Calculated properties

orthorhombic RhSn4 [Ccce] by PBEsol -> Debye temperature from elastic wave velocities 231.3 K; vs experiment: RhSn4 (P3121): Debye temperature 270 K (single crystal, calorimetric, low-temperature specific heat)
monoclinic TaNbWMo3 [P21/m] by PBEsol -> Debye temperature from elastic wave velocities 389.7 K
monoclinic NaZn2AlSeS3 [Cm] by PBEsol -> Debye temperature from elastic wave velocities 286.8 K
tetragonal CaZrNbVO8 [I-4m2] by SevenNet-l3i5 (machine-learned potential) -> Debye temperature from elastic wave velocities 422.1 K
orthorhombic LuNiGa2 [Cmcm] by PBEsol -> Debye temperature from elastic wave velocities 338.2 K
monoclinic Sc2Ni6Si [C2/m] by PBEsol -> Debye temperature from elastic wave velocities 428.1 K
TaW2 [P21/m] by PBEsol -> Debye temperature from elastic wave velocities 348.7 K
chalcopyrite ZnGeN2 by PBEsol -> Debye temperature from elastic wave velocities 592.6 K
monoclinic CrFe3Co8 [Cm] by MACE-MPA-0 (machine-learned potential) -> Debye temperature from elastic wave velocities 414.8 K
orthorhombic MgZn3SeTe3 [Pmm2] by GAM -> Debye temperature from elastic wave velocities 218.5 K
MnAlB [C2/m] by PBEsol -> Debye temperature from elastic wave velocities 784.8 K
orthorhombic V11Ru [Immm] by PBEsol -> Debye temperature from elastic wave velocities 402.2 K
hexagonal BaAl2Ga2O7 [P63/m] by r2SCAN -> Debye temperature from elastic wave velocities 575.0 K
tetragonal Sr4Se3Te [I4/mmm] by PBEsol -> Debye temperature from elastic wave velocities 249.4 K
HgIn2PbBr4 [C2/m] by r2SCAN -> Debye temperature from elastic wave velocities 116.6 K
orthorhombic Al3B2P5 [Imm2] by PBEsol -> Debye temperature from elastic wave velocities 656.8 K
monoclinic Ga5ScN6 [C2/m] by PET-MAD-S 1.6 (machine-learned potential) -> Debye temperature from elastic wave velocities 699.9 K
monoclinic ZrSi2 [P21/m] by PBEsol -> Debye temperature from elastic wave velocities 587.0 K; vs experiment: ZrSi2 (Cmcm): Debye temperature 678 K
orthorhombic Zr4Fe2As3 [Amm2] by PET-OMat-S (machine-learned potential) -> Debye temperature from elastic wave velocities 401.7 K
monoclinic Cu3ScIn2O6 [C2/m] by optPBE-vdW -> Debye temperature from elastic wave velocities 358.1 K
orthorhombic Sr3In2Sn2 [Immm] by PBEsol -> Debye temperature from elastic wave velocities 214.9 K
monoclinic Gd2Bi2S3O3 [Cm] by MACE-MPA-0 (machine-learned potential) -> Debye temperature from elastic wave velocities 181.1 K
orthorhombic V5Ni [Cmmm] by PBEsol -> Debye temperature from elastic wave velocities 433.8 K
orthorhombic Ca2Al3 [Fdd2] by PBEsol -> Debye temperature from elastic wave velocities 411.8 K